Computed values

Calculations on a two-dimensional (2D) nanosheet of S3 Sb4 Se3 with PBEsol (remark: doubtful) yield an IP of 5.47 eV.
Calculations on stannite-type Cu2HgSiTe4 with r²SCAN yield a volume of 28.0 Å³/atom.
With PBEsol0, we obtain for wurtzite InN (space group P6_3mc, No. 186) a calculated energy gap of 1.02 eV. Experiment gives it a band gap of 0.7 eV (wurtzite, 298 K, approximate).
Calculations on a two-dimensional (2D) nanosheet of Re1 Se1 Te1 with PET-OMat-S (machine-learned potential) yield an average two-dimensional elastic modulus E_2D of 49.11 N/m.
With PBE+U, we obtain for F2 Mn2 O5 Sr3 (space group I4/mmm, No. 139) a volume of 13.8 Å³/atom.
Calculations on ScPb2TaO6 (space group Amm2) with r²SCAN yield a mass density of 8.805 g/cm3, a mean nearest-neighbor separation of 2.044 angstrom, a lattice parameter a of 8.122 angstrom, a b-axis lattice constant of 5.808 angstrom, a c-axis lattice parameter of 5.888 angstrom and a ⟨d⟩ from the Ta site to its 4 NNs of 1.926 angstrom.
With PBE, we obtain for Mn1 Zn3 (space group P4/mmm, No. 123) (+0.8% (001) biaxial strain) a total magnetic moment per atom of 0.00 μB per atom.
Calculations on Al2 Ga1 In1 O6 (space group R3, No. 146) (sheared by +2.25% between the [1-100] and [0001] axes) with r²SCAN yield a calculated direct band gap of 4.143 eV.
With PBE, we obtain for Ag2 Al1 Co1 (space group P3m1, No. 156) (antiferromagnetic order between adjacent (0001) planes) a total magnetic moment per atom of 0.00 μB per atom.
With r²SCAN, we obtain for GeBi2Se2Te2 (space group I-4m2) (at 8 GPa) a volume of 27.4 Å³/atom.
Calculations on As1 Au1 S1 Se1 (space group R3m, No. 160) (pressurized to 3 GPa) with PBEsol yield a volume of 22.2 Å³/atom.
With PET-OMat-S (machine-learned potential), we obtain for Hf1 O8 Si2 Zr1 (space group I-4m2, No. 119) (-1.5% (110) biaxial strain) a volume of 10.9 Å³/atom.
Calculations on Ag1 Li1 Mg2 (space group Fm-3m, No. 225) (uniaxial strain ε = +0.75% along [111]) with r²SCAN yield a volume of 18.3 Å³/atom.
Calculations on Au1 Br1 (space group Fm-3m, No. 225) with r²SCAN (remark: doubtful) yield a volume of 23.7 Å³/atom. As measured, Au1 Br1 (I41/amd) has a volume of 27.85 Å³/atom (diffraction).
With BLYP, we obtain for Al3 As2 Sb1 (space group Imm2, No. 44) a calculated energy gap of 1.31 eV.
With PBEsol, we obtain for La1 O6 Pb2 Ta1 (space group C2/m, No. 12) a m_h* (harmonic average over directions) of 0.821 m0.
With MACE-MPA-0 (machine-learned potential), we obtain for Ag1 Cs2 F6 Ga1 (space group Fm-3m, No. 225) a bulk modulus B_0 of 38 GPa.
Calculations on La4LiGaO8 (space group C2/m) with PBEsol (remark: doubtful) yield a m_h* (harmonic average over directions) of 0.971 m0.
With MS2, we obtain for Cd5 Hg1 S3 Te3 (space group P3m1, No. 156) a formation energy per atom of -0.38 eV atom⁻¹.
With MACE-MPA-0 (machine-learned potential), we obtain for L10 PtCo (space group P4/mmm, No. 123) (remark: not the ground state) a volume of 13.5 Å³/atom. Measurements on it find a volume of 13.34 Å³/atom (diffraction).
With SevenNet-0 (machine-learned potential), we obtain for Ca1 La2 S4 (space group I-42d, No. 122) (-1% (001) biaxial strain) a volume of 23.2 Å³/atom.
With PBEsol, we obtain for Cs1 F2 K1 (space group P4/mmm, No. 123) a relative permittivity ε_r (electronic contribution, averaged over directions) of 2.228, a n_∞ (orientational average) of 1.493, a birefringence n_∥ − n_⊥ relative to the optic axis of -0.003 and a minimum optical phonon frequency ω_min at the Γ point (imaginary modes negative) of 11.41 cm^-1.
With PBEsol, we obtain for Te3 Zr2 (space group R-3, No. 148) (uniaxial strain ε = +1% along [0001]) a lattice parameter a of 6.802 angstrom, a c-axis lattice parameter of 20.33 angstrom, a mass density of 6.913 g/cm3, a mean nearest-neighbor separation of 2.870 angstrom, a shortest Te–neighbor distance in the first coordination shell of 2.855 angstrom and a largest Te–ligand distance in the first coordination shell of 2.921 angstrom.
Calculations on Cd3PbSe4 (space group Pm-3m) (on the lattice of BaCd3Se4) with PBE yield a mean density of states in a window of roughly ±0.2 eV centred on E_F of 0.171 states/eV per atom.
Calculations on a sheet of BP with PBE+D3(BJ) yield an IP of 5.11 eV.
With rSCAN, we obtain for La2 O6 Sc1 Ti1 (space group Fm-3m, No. 225) a mean density of states in a window of roughly ±0.2 eV centred on E_F of 0.446 states/eV per atom.
With r²SCAN, we obtain for Re1 Se4 W1 (space group P-6m2, No. 187) a mean density of states in a window of roughly ±0.2 eV centred on E_F of 0.367 states/eV per atom, a spin polarization around the Fermi energy of 74.87 % and a maximum local spin moment of 0.884 μB.
With r2SCAN0, we obtain for Br2 Cl2 Mn1 Zn1 (space group C2/m, No. 12) (at the lattice parameters of MnNiCl2Br2) a total magnetic moment per atom of 0.83 μB per atom.
With rSCAN, we obtain for HfTa2C3 (space group P-3m1) (remark: doubtful: it includes the strain energy of another functional's geometry) a formation energy per atom of -0.92 eV atom⁻¹.
With MACE-MPA-0 (machine-learned potential), we obtain for Ge2 Mo3 Si4 (space group Fmm2, No. 42) a bulk modulus B_0 of 213 GPa.
Calculations on Ga2 In1 O6 Sc1 (space group R3, No. 146) (+1.5% (0001) biaxial strain) with PBEsol yield a volume of 11.0 Å³/atom.
With PBEsol, we obtain for Ir3 Mn3 Sn2 (space group P4mm, No. 99) a mean density of states in a window of roughly ±0.2 eV centred on E_F of 0.897 states/eV per atom, a spin polarization around the Fermi energy of -10.38 % and a maximum local spin moment of 2.866 μB.